According to r²SCAN, Fe₇Ga [#139] has a net moment of 2.23 μB per atom. At the GGA-PBEsol level, Fe2NiB [I-4] (+3% uniaxial strain along [100]) shows a net moment of 0.97 μB per atom. According to GGA-PBEsol, NiPd [Pmma] (at 9 GPa) has a net moment of 0.52 μB per atom. At the BEEF-vdW level, CoPt₃ [#221] (uniaxial strain ∥ [110]: -0.75%) (remark: doubtful) shows a net moment of 0.77 μB per atom. Experiment gives unstrained Co0.25Pt0.75 (Pm-3m) a saturation moment per atom of 0.61 μB. According to HSE, AlFe₁₄Pb [#65] (fixed Fe₁₄AlGe cell) has a net moment of 2.45 μB per atom. According to HSE, Pd₂PuSi₂ [#139] (+2.4% equibiaxial strain in (110), other strain components zero) has a net moment of 0.00 μB per atom. According to PBEsol+SOC, FePd₂Zr [#139] has a net moment of 0.60 μB per atom. According to GGA-PBEsol, FeRh4ZnSn2 [P4/mmm] (remark: not the ground state) has a net moment of 0.49 μB per atom. According to GGA-PBEsol, Co₂Gd₂Mg₃ [#12] has a net moment of 1.96 μB per atom. At the HSE level, Eu₃HgSTe₃ [#160] (+3% equibiaxial strain in (112̄0), other strain components zero) shows a net moment of 2.62 μB per atom. According to mTASK, As₂CMn₂O₂ [#12] has a net moment of 0.00 μB per atom. At the N12-SX level, C₁₄H₂₄N₂NiO₁₅P₄ [#15] (+2% equibiaxial strain in (001), other strain components zero) shows a net moment of 0.03 μB per atom. According to GGA-PBEsol, O₂Rb₅RhS [#123] has a net moment of 0.22 μB per atom. At the r²SCAN level, CrFe₃Ta₄ [#139] (I4/mmm-type order, 42% pairs of dissimilar atoms) shows a net moment of 0.27 μB per atom. According to HSE, AmBr₃ [#176] has a net moment of 1.50 μB per atom. According to HSE, AlMn [#221] (uniaxial strain ∥ [111]: +0.75%) has a net moment of 1.65 μB per atom.